First-principles data

| crystal | symmetry | case | method | remark | result | observed |
|---|---|---|---|---|---|---|
| ZrNb2N3 | P-6m2, no. 187 | C-on-N substitution (site 1 of 3), 1 in 24 | r2SCAN meta-GGA | - | substitution energy 1.5 eV | - |
| Ti2RuAu | P4/mmm, no. 123 | (110) slab, 6.4 Å film | r2SCAN meta-GGA | - | nearest-neighbor distance averaged over all atoms 2.617 Å; film thickness measured between the outermost atomic centers 4.360 Å; shortest nearest-neighbor distance 2.520 Å | - |
| Ga2Ti2O7 | P21/c | (010) surface, 9.8 Å film | r2SCAN+D3(BJ)-ATM | - | surface energy γ 1.1 J/m2 | - |
| Lu2ZrO5 | Cmcm | (001) surface, 10.7 Å film | HISS+SOC | - | electron affinity χ 1.0 eV | - |
| Sn2GeSi | Pm | - | DFT (PBEsol) | - | mean density of states in a window of roughly ±0.2 eV centred on EF 0.093 states/eV per atom; GH 32.68 GPa; polycrystalline Young's modulus (Hill) 82.07 GPa; ν (Hill average) 0.256; HV (empirical estimate) 4.935 GPa; vL (polycrystal) 4.421 km/s | - |
| Ta4Ga2C | Pbam, no. 55 | - | r2SCAN meta-GGA | - | ΔHf -0.4 eV per atom | - |
| Cd5HgS3Te2Se | Cm, no. 8 | - | optPBE-vdW | doubtful: the gap is so narrow that the bands may be inverted | conduction-band effective mass 0.05 m_0 | - |
| Pb3Sn2SeTe4 | I4/mmm, no. 139 | (110) slab, 9.5 Å film | HISS | doubtful: it includes the strain energy of another functional's geometry | surface energy γ 0.2 J/m2 | - |
| Ag5Pd3Al | Imm2, no. 44 | - | EAM (force field) | - | isotropic aggregate VS 1.923 km/s; θD from the mean sound velocity 255.8 K | - |
| CoAsO4 | C2/m | sheet, 2 layers | r2SCAN meta-GGA | - | electron affinity χ 5.8 eV | - |
| antiperovskite Fe3NiN | - | - | DFT-LDA | - | magnetization M 1.6 μB per atom | saturation moment per atom 1.43 μB (powder) |
| ordered Hf0.5Ti1.5P | I4mm, no. 107 | (100) slab, 3.6 Å film | DFT (PBEsol) | - | calculated band gap Eg 0.0 eV | - |